Simulation summary

Task: estimate the HSE06 result for In3AlO6 (space group R-3).
Answer: a 8.835 angstrom, c lattice constant 10.45 angstrom, crystallographic density Dx 6.595 g/cm³, average nearest-neighbour interatomic distance 1.987 angstrom and average distance d_avg from In to the 6 nearest atoms 2.180 angstrom

Q: What does r2SCAN give for AlB2N3 (space group I-4m2, no. 119) (under 3 GPa pressure)?
A: The a is 2.703 angstrom, the c lattice constant is 11.86 angstrom, the crystallographic density Dx is 3.473 g/cm³, the average nearest-neighbour interatomic distance is 1.643 angstrom, the minimum first-shell distance around N is 1.607 angstrom and the longest N bond length in the first coordination shell is 1.615 angstrom.

Measurements on unstrained AgAlSe2 (chalcopyrite, I-42d) find a density of 5.07 g/cm³ (X-ray).
Q: What does r2SCAN give for silver aluminum selenide (space group P-4m2, no. 115) (-1.2% (001) biaxial strain)?
A: The a is 3.891 angstrom, the c lattice constant is 6.419 angstrom, the crystallographic density Dx is 5.003 g/cm³, the average nearest-neighbour interatomic distance is 2.465 angstrom, the minimum first-shell distance around Al is 2.404 angstrom and the longest Al bond length in the first coordination shell is 2.404 angstrom.

Task: estimate the r2SCAN result for CaZrP2 (space group R-3m, no. 166).
Answer: a 3.859 angstrom, c lattice constant 19.82 angstrom, crystallographic density Dx 3.766 g/cm³ and average nearest-neighbour interatomic distance 2.727 angstrom

Task: estimate the r2SCAN result for GaAlBP3 (space group P3m1, no. 156).
Answer: a 3.646 angstrom, c lattice constant 9.096 angstrom, crystallographic density Dx 3.178 g/cm³, average nearest-neighbour interatomic distance 2.170 angstrom, minimum first-shell distance around P 1.974 angstrom and longest P bond length in the first coordination shell 2.345 angstrom

Q: What does r2SCAN give for lithium hydrogen selenide (space group Cc, no. 9)?
A: The a is 5.866 angstrom, the lattice constant b is 5.860 angstrom, the c lattice constant is 6.380 angstrom, the crystallographic density Dx is 2.638 g/cm³, the average nearest-neighbour interatomic distance is 1.847 angstrom and the average distance d_avg from Li to the 12 nearest atoms is 2.999 angstrom.

Experiment gives unstrained Mg2Si (antifluorite, Fm-3m) a density of 1.99 g/cm³. Experiment gives unstrained Mg2Si (cubic, Fm-3m) a = 6.359 Å (powder, mechanically alloyed).
Q: What does HSE06 give for cubic magnesium silicide (+2% strain applied along the [111] axis)?
A: The a is 6.358 angstrom, the crystallographic density Dx is 1.983 g/cm³, the average nearest-neighbour interatomic distance is 2.740 angstrom, the minimum first-shell distance around Si is 2.740 angstrom, the longest Si bond length in the first coordination shell is 2.791 angstrom and the average transverse strain is -0.331 %.

When AgAlO2 (R-3m) is measured, a = 2.89, c = 18.27 Å (3-layer polytype, powder).
Task: estimate the r2SCAN result for delafossite silver aluminate (space group R-3m, no. 166).
Answer: a 2.879 angstrom, c lattice constant 18.38 angstrom, crystallographic density Dx 6.299 g/cm³, average nearest-neighbour interatomic distance 1.965 angstrom and average distance d_avg from Ag to the 2 nearest atoms 2.110 angstrom